Calculated properties

Experimentally, Na2LiAlF6 (P21/c) has a volume of 10.63 Å³/atom (293 K, diffraction).
Q: What does r2SCAN meta-GGA give for Na2LiAlF6 (No. 225)?
A: The cell volume per atom is 10.6 Å^3/atom.

Task: estimate the PET-MAD-S 1.6+D3(BJ) (machine-learned potential) result for ordered Sr0.5Ca0.5F2 (No. 123).
Answer: ΔH_f -4.30 eV per atom